DFT results

| crystal | space group | case | method | remark | result | experiment |
|---|---|---|---|---|---|---|
| CaMg2Sb2 | P-3m1 | - | r2SCAN+rVV10 | - | computed smallest valence-to-conduction band gap at the same k-point 1.980 eV | - |
| tetragonal BaSe3 (barium triselenide) | No. 113 | under 1 GPa pressure | ωB97X | - | computed bandgap 6.67 eV | BaSe3 (P-421m) at ambient pressure: band gap 1.6 eV (powder, optical absorption edge) |
| tetragonal Ga4SiO4 | No. 82 | - | SCAN+rVV10 | - | direction-averaged hole mass mh (harmonic mean) 2.263 m0 | - |
| ZrPbO4 | I41/a | - | r²SCAN | - | average volume per atom 12.2 Å^3/atom | - |
| monoclinic P2Te2O7 | No. 12 | - | LDA | - | formation energy -1.41 eV per atom | - |
| tetragonal AlSc4N5 | No. 87 | - | HISS+SOC | doubtful | average electron effective mass 0.31 m0 | - |
| monoclinic Ga2Li2SeTe3 | No. 5 | - | revPBE0+SOC | - | computed bandgap 2.99 eV | - |
| tetragonal AlPt4Cd3 | No. 139 | - | PET-OMAD-S (machine-learned potential) | - | Voigt–Reuss–Hill shear modulus 55.44 GPa; Hill-averaged Young's modulus 149.5 GPa; elastic modulus C11 217.2 GPa; elastic modulus C12 131.2 GPa; elastic modulus C13 141.7 GPa; elastic modulus C33 220.2 GPa | - |
| Nb2PdSi2 | Immm | - | r²SCAN | - | density 7.608 g/cc; ⟨dNN⟩ 2.486 Å; length of lattice vector a 3.770 Å; b 5.224 Å; cell length c 7.724 Å; mean bond length between the Nb site and its 15 nearest neighbours 2.977 Å | - |
| tetragonal RuNbSi | No. 107 | - | TM | - | formation energy -0.63 eV per atom | - |
| CdSiN2 | I-42d | - | PBE0 | - | computed smallest valence-to-conduction band gap at the same k-point 4.324 eV | - |
| trigonal Ga2Mg2Se5 | No. 164 | - | rev-vdW-DF2 | - | average electron effective mass 0.10 m0 | - |